Ge4SSe2Te (Pm, #6) (uniaxial [001] strain of +3%) was studied in HSE06, where its calculated smallest direct gap equals 1.063 eV.
Within rSCAN, ordered Ge0.25Si0.75 (P3m1, #156) is found to have a calculated smallest direct gap of 0.999 eV.
Within rSCAN, tetragonal BiOCl (under 4 GPa pressure) is found to have a calculated smallest direct gap of 3.374 eV. As measured, BiOCl (P4/nmm) at ambient pressure has a smallest direct gap of 3.5 eV (298 K, optical absorption).
Within PBE, Ga2AlSb3 (P3m1) is found to have a calculated smallest direct gap of 0.333 eV.
cubic AlP was studied in GW (G0W0 from PBE), where its calculated smallest direct gap equals 4.111 eV. In the lab, AlP (F-43m) shows a smallest direct gap of 3.63 eV (zincblende, 4 K, optical).
Within PBE, cubic SnBaO3 is found to have a calculated smallest direct gap of 1.338 eV. When it is measured, the smallest direct gap is 3.1 eV (cubic perovskite, single crystal, optical transmission).
Cr2F5 (C2/c) (spins alternating (001) planes) was studied in PBE, where its calculated smallest direct gap equals 0.698 eV.
Within PBE, a sheet of WMoSe4 is found to have a calculated smallest direct gap of 1.558 eV.
TiPbO3 (Amm2, #38) was studied in PBE0, where its calculated smallest direct gap equals 4.311 eV.
scheelite-type HfGeO4 was studied in GW (G0W0 from PBE), where its calculated smallest direct gap equals 6.335 eV.
Within HSE06@PBE, AlGaO3 (R32, #155) is found to have a calculated smallest direct gap of 5.968 eV. In experiments on AlGaO3 (alloy, R-3c), the band gap is 6.45 eV (film, XPS energy-loss onset).
Within LDA, Sc4Se3Te3 (P2/m) is found to have a calculated smallest direct gap of 0.320 eV.